Computed values

Q: What does GGA-PBE give for BaPbTi2O6 (Imm2)?
A: The volume per atom is 13.3 Å³ per atom.

When Y (P63/mmc) is measured, the volume is 33.18 Å³/atom (diffraction).
Task: estimate the GGA-PBEsol result for fcc Y (Fm-3m).
Answer: volume per atom 30.8 Å³ per atom

Q: What does DFT-LDA give for bulk Janus 3R-MoSSe?
A: The volume per atom is 18.1 Å³ per atom.

Task: estimate the MACE-MPA-0 (machine-learned potential) result for LiNO3 (R-3c).
Answer: volume per atom 10.3 Å³ per atom

Q: What does PET-OMat-S (machine-learned potential) give for IrNiCu (P3m1)?
A: The volume per atom is 12.7 Å³ per atom.

Q: What does GGA-PBEsol give for TaZrCN (P3m1)?
A: The volume per atom is 11.7 Å³ per atom.

As measured, Sr2CuO3 (Immm) has a volume of 14.54 Å³/atom (diffraction).
Q: What does GGA-PBEsol give for Sr2CuO3 (Immm)?
A: The volume per atom is 14.3 Å³ per atom.

Task: estimate the Tersoff (force field) result for ordered Si0.625Ge0.375 (Cm).
Answer: volume per atom 22.1 Å³ per atom

Q: What does r2SCAN meta-GGA give for Hf3ZrNb4N8 (P-6m2)?
A: The volume per atom is 11.2 Å³ per atom.

Task: estimate the CHGNet 0.3.0 (machine-learned potential) result for MoTaO4 (P-421m) (remark: doubtful: it relaxed to a cell whose proportions differ from the given one's by over 8%).
Answer: volume per atom 12.5 Å³ per atom

Task: estimate the GGA-PBEsol result for ScBN2 (P3m1).
Answer: volume per atom 10.0 Å³ per atom

Q: What does SevenNet-0 (machine-learned potential) give for Al6Ga2P7Sb (Cm)?
A: The volume per atom is 21.7 Å³ per atom.

Q: What does DFT-LDA give for ordered Bi2Te1.5Se1.5 (R-3m)?
A: The volume per atom is 30.3 Å³ per atom.

Q: What does GGA-PBE give for Hf3Sn3N8 (R-3m)?
A: The volume per atom is 13.6 Å³ per atom.

Task: estimate the rigid-ion Morse (force field) result for ordered Ba0.5Sr0.5O (P4/mmm).
Answer: volume per atom 19.0 Å³ per atom

In experiments on NbS (P-6m2), the volume is 15.55 Å³/atom (diffraction).
Q: What does r2SCAN meta-GGA give for NbS (P-6m2)?
A: The volume per atom is 15.6 Å³ per atom.